{"compound": "orthorhombic MoNiAg2Al6 intermetallic", "space_group": "Amm2", "system": "under an applied pressure of 6 GPa", "method": "HISS", "atomic volume [A^3/atom]": 14.3}
{"compound": "TaNb4MoC3", "space_group": "Cm", "method": "mBEEF", "electronic DOS in a window of about ±0.2 eV centered on the Fermi energy [states/eV per atom]": 0.382}
{"compound": "RhMnNi2Se8", "space_group": "C2/m", "system": "at 4 GPa", "method": "sX-LDA", "remark": "not the ground state; doubtful", "magnetization M [μ_B/atom]": 0.20}
{"compound": "Zn2Sb2O7", "space_group": "C2/m", "system": "+2.4% uniaxial strain along [001]", "method": "DFT-HSE06", "electron effective mass m* [m_e]": 0.31}
{"compound": "vanadium(III) oxide chloride", "system": "two-dimensional (2D) nanosheet, biaxially strained in plane by +2.4%", "method": "DFT-r2SCAN", "calculated Eg [eV]": 0.28}
{"compound": "cubic zirconium dodecaboride", "space_group": "Fm-3m", "system": "+2.4% isotropic strain within the (111) plane", "method": "DFT-HSE06", "lowest Γ-point phonon frequency excluding acoustic modes (imaginary reported as negative) [1/cm]": 181.6}
{"compound": "rhombohedral SrNiSb2O6", "space_group": "R3", "method": "PBEsol+DMFT", "largest persistent d-electron local moment in the paramagnet [μ_B]": 1.875, "largest equal-time local magnetic moment of any d shell [μ_B]": 1.911}
{"compound": "rhombohedral MgCdSSe", "space_group": "R3m", "system": "uniaxial strain ∥ [0001]: -1.5%", "method": "DFT-r2SCAN", "calculated direct band gap [eV]": 1.806}
{"compound": "orthorhombic strontium aluminum silicide (Sr4Al5Si)", "space_group": "Amm2", "method": "DFT-r2SCAN", "Debye temperature from elastic constants [K]": 327.9}
{"compound": "rhombohedral BaCoZnAl intermetallic", "space_group": "R3m", "system": "+1.5% isotropic strain within the (11-20) plane", "method": "DFT-r2SCAN", "electronic DOS in a window of about ±0.2 eV centered on the Fermi energy [states/eV per atom]": 0.744, "average Fermi velocity [10⁵ m/s]": 3.329, "strain energy per atom [meV/atom]": 3.465, "average in-plane stress (σxx + σyy)/2 (tensile > 0) [GPa]": 1.398}
{"compound": "V3PdCu", "space_group": "I4mm", "system": "-1.5% biaxial strain in the (001) plane", "method": "PET-OMat-S (machine-learned potential)", "strain energy per atom [meV/atom]": 3.848, "average in-plane stress (σxx + σyy)/2 (tensile > 0) [GPa]": -3.002}
{"compound": "triclinic C14H16Cu2N8S4", "space_group": "P-1", "system": "under an applied pressure of 1.5 GPa", "method": "MN15", "calculated Eg [eV]": 3.40}
{"compound": "tetragonal ScRhPtSn intermetallic", "space_group": "I-4m2", "system": "+4.5% biaxial strain parallel to (110), zero out-of-plane strain", "method": "vdW-DF-cx", "calculated Eg [eV]": 0.00}
{"compound": "CHN5O3", "space_group": "Cc", "method": "HISS+SOC", "calculated direct band gap [eV]": 5.191}
{"compound": "TlF", "space_group": "Pbcm", "method": "HSE06+BSE", "refractive index at λ = 589 nm from the Bethe–Salpeter equation": 2.516, "experimental value": "refractive index = 2.055 (at 589 nm)"}
{"compound": "Rh5Co7", "space_group": "P3m1", "method": "DFT-PBEsol", "calculated Eg [eV]": 0.00}
{"compound": "modified spinel zinc silicate", "system": "-1.5% isotropic strain within the (001) plane", "method": "DFT-PBEsol", "atomic volume [A^3/atom]": 9.8, "experimental value": "unstrained Zn2SiO4 (Imma): volume = 9.90 Å³/atom (diffraction)"}
{"compound": "tetragonal Ta4Pt5Pd intermetallic", "space_group": "P4/mmm", "system": "uniaxial strain ∥ [100]: +4.5%", "method": "DFT-HSE06", "calculated Eg [eV]": 0.00}
{"compound": "Ni3C", "space_group": "R-3c", "method": "AM05", "electronic DOS in a window of about ±0.2 eV centered on the Fermi energy [states/eV per atom]": 0.655}
{"compound": "monoclinic zinc diphosphate", "space_group": "P2_1/c", "method": "DFT-r2SCAN", "D_calc [g/cc]": 4.202, "average nearest-neighbor distance ⟨dNN⟩ [Å]": 1.609, "a [Å]": 6.967, "lattice parameter b [Å]": 8.301, "lattice parameter c [Å]": 9.051, "interaxial angle β in the conventional cell [degrees]": 113.1, "experimental value": "Zn2P2O7 (α, C2/c): density = 4.13 g/cm³ (single crystal, X-ray density, X-ray diffraction)"}
{"compound": "rhombohedral Sc4PtNi2Ga intermetallic", "space_group": "R-3m", "method": "DFT-HSE06", "calculated Eg [eV]": 0.00}
{"compound": "trigonal lithium chromium telluride (LiCrTe2)", "space_group": "P-3m1", "method": "DFT-PBEsol", "B0 [GPa]": 43}
{"compound": "MgCd3Ga5", "space_group": "Fmm2", "system": "+1.2% shear strain between [100] and [001]", "method": "DFT-HSE06", "electronic DOS in a window of about ±0.2 eV centered on the Fermi energy [states/eV per atom]": 0.326, "strain energy per atom [meV/atom]": 0.059, "shear component of the stress tensor [GPa]": 0.118}
{"compound": "Ca2ZnO3", "space_group": "P-3m1", "method": "SevenNet-0+D3(BJ) (machine-learned potential)", "arithmetic mean of the Voigt and Reuss shear moduli [GPa]": 37.28, "VRH-averaged elastic modulus E [GPa]": 101.8, "c11 [GPa]": 187.5, "c12 [GPa]": 110.1, "c13 [GPa]": 81.75, "c33 [GPa]": 210.9}
{"compound": "tetragonal CoAu2Pd intermetallic", "space_group": "P4/mmm", "method": "WC", "remark": "doubtful: it includes the strain energy of another functional's geometry", "formation enthalpy [eV per atom]": 0.10}
{"compound": "cubic NiAl2 intermetallic", "space_group": "Fm-3m", "method": "PBEsol+DMFT", "largest persistent d-electron local moment in the paramagnet [μ_B]": 0.030, "largest equal-time local magnetic moment of any d shell [μ_B]": 0.925, "m*/m_band": 1.059}
{"compound": "Sn3Si3N8", "space_group": "Pm", "method": "DFT-HSE06", "electron effective mass m* [m_e]": 0.32}
{"compound": "monoclinic barium zirconium titanium oxide (BaZrTiO5)", "space_group": "C2/c", "system": "in the unit cell of BaZrGeO5", "method": "DFT (LDA)", "calculated Eg [eV]": 3.50}
{"compound": "orthorhombic sodium zinc bromide (Na2ZnBr4)", "space_group": "Cmmm", "system": "-1% isotropic strain within the (001) plane", "method": "HSE06+BSE", "binding energy of the lowest zero-momentum exciton [eV]": 0.905, "energy of the lowest optically active exciton [eV]": 3.838, "refractive index at λ = 589 nm from the Bethe–Salpeter equation": 1.990}
{"compound": "orthorhombic cesium thallium copper bromide (CsTlCu2Br4)", "space_group": "I222", "method": "DFT-r2SCAN", "directionally averaged hole effective mass (harmonic mean) [m_e]": 2.644, "arithmetic mean of the Voigt and Reuss shear moduli [GPa]": 3.45, "VRH-averaged elastic modulus E [GPa]": 9.27, "νH": 0.344, "speed of sound (longitudinal, polycrystalline) [km s⁻¹]": 1.763}
{"compound": "hexagonal zinc aluminum boride (ZnAl2B6)", "space_group": "P6/mmm", "system": "P6/mmm ordering, 42% unlike pairs", "method": "DFT-r2SCAN", "formation enthalpy [eV per atom]": 0.04}
{"compound": "GdNiO2", "space_group": "P4/mmm", "system": "at 4 GPa", "method": "r²SCAN+SOC", "electronic DOS in a window of about ±0.2 eV centered on the Fermi energy [states/eV per atom]": 0.125, "max. atomic spin moment ms [μ_B]": 6.733, "largest orbital moment magnitude on any atom [μ_B]": 0.059}